| crystal | symmetry | system | theory | remark | result | lab value |
|---|---|---|---|---|---|---|
| Ba2Mg | I4/mcm | - | PBEsol | - | bulk modulus B 18 GPa | - |
| Ti3MoN2 | Imm2 | (010) surface, 6.2 Å film | MACE-MPA-0 (machine-learned potential) | - | E_surf 1.94 J/m^2 | - |
| silver(I) chloride | R-3m, #166 | biaxially strained by -3% in the (111) plane | PBEsol | - | calculated largest energy gap near the Fermi level 0.932 eV; calculated gap between the highest occupied and lowest unoccupied levels 0.932 eV | unstrained AgCl (Fm-3m): band gap = 3.2 eV (298 K) |
| CaGe | - | (001)-oriented film, ≈8-Å-thick layer | r²SCAN | - | vacuum work function 3.61 eV | - |
| 1T-titanium(IV) telluride | P-3m1, #164 | nanosheet, N = 2 layers | r²SCAN | - | vacuum work function 4.96 eV | TiTe2 (1T-CdI2 type, P-3m1): work function = 5.5 eV ((001) face, very-low-energy electron diffraction) |
| hafnium orthosilicate | Cmmm, #65 | - | PBE | - | cell volume per atom 10.4 Å^3/atom | HfSiO4 (I41/amd): volume = 10.73 Å³/atom (diffraction) |
| ScInN2 | Cm, #8 | - | r²SCAN | - | electron effective mass m* 0.54 mₑ | - |
| TaWCo6 | P4/mmm, #123 | - | PBE | - | density of states within about 0.4 eV of the Fermi energy 0.871 states/eV per atom | - |
| Ag3La | Fm-3m, #225 | - | PBEsol | - | density 8.822 g/cm³; mean nearest-neighbour (NN) spacing 3.046 Å; lattice constant a 7.035 Å; mean interatomic distance between silver and its 8 nearest neighbouring atoms 3.046 Å | - |
| GaAl3P4 | P1, #1 | neutral gallium-on-phosphorus antisite defect (site 2 of 4), supercell size: 32 atoms, reference: pure elements | PBEsol | doubtful: it relaxed to a cell whose proportions differ from the given one's by over 8% | defect formation enthalpy ΔHf 3.47 eV | - |
| GeSi13 | R3m, #160 | - | MACE-MPA-0 (machine-learned potential) | - | Voigt–Reuss–Hill shear modulus 48.27 GPa; isotropic Young's modulus in the Voigt–Reuss–Hill (VRH) scheme 121.8 GPa; c11 161.0 GPa; c12 53.39 GPa; c13 41.08 GPa; c33 172.2 GPa | - |
| Si2CSn | Pmn21, #31 | - | PBE+D3(BJ) | - | cell volume per atom 17.8 Å^3/atom | - |
| Ti5Pd3Si8 | Pm, #6 | gold substitutional on palladium (site 1 of 3), 1 of 6 replaced | PBEsol | - | calculated gap between the highest occupied and lowest unoccupied levels 0.000 eV | - |
| HfTiGe2Si2 | F222, #22 | - | LDA | - | density of states within about 0.4 eV of the Fermi energy 0.341 states/eV per atom | - |
| Na2SeO4 | Fddd | - | HSE06@PBE | - | calculated energy gap 5.68 eV | - |
| Sc3Al2N5 | R-3m, #166 | neutral scandium-site vacancy (site 2 of 2), supercell of 40 atoms | PBE | doubtful: the moment doesn't fit the electron count, so bands are partly filled on this k-mesh | net spin magnetisation per cell 1.519 μB; largest single-site spin moment (m_max) 0.209 μB | - |
| IrPtSi2 | P21/m | (010) surface, 7.1 Å film | PBEsol | - | E_surf 2.17 J/m^2 | - |
| InAl2As3 | P3m1, #156 | (11-20) face, 8.2 Å thick film | PBE | doubtful: it includes the strain energy of another functional's geometry | E_surf 0.56 J/m^2 | - |
| HfSn3S8 | - | nanosheet | optB88-vdW | - | calculated energy gap 0.85 eV | - |
| C54 titanium disilicide | - | (001) face, 4.3 Å thick film | PBEsol | - | density of states within about 0.2 eV of the Fermi energy 0.799 states/eV per atom | - |
| hcp Ni | P63/mmc | (0001) surface, 8.2 Å film | LDA | - | density of states within about 0.2 eV of the Fermi energy 1.963 states/eV per atom; spin polarization P close to the Fermi level -81.81 %; largest single-site spin moment (m_max) 0.629 μB | - |
| MgZnO2 | R-3m | neutral Zn-on-Mg antisite, 28-atom cell | r²SCAN | - | mean radial displacement of the defect's first coordination shell (positive outward) 0.028 Å; max. displacement of host atoms 0.028 Å | - |
| Hf2Zr2TiN5 | R-3m, #166 | boron substitutional on nitrogen (next to 3 Hf and 3 Zr), doped with 20% boron | rSCAN | - | density of states within about 0.4 eV of the Fermi energy 0.383 states/eV per atom | - |
| Cd3SSeTe | Imm2 | (100) surface, 8.9 Å film | PBEsol+D3(BJ) | doubtful: it includes the strain energy of another functional's geometry | E_surf 0.57 J/m^2 | - |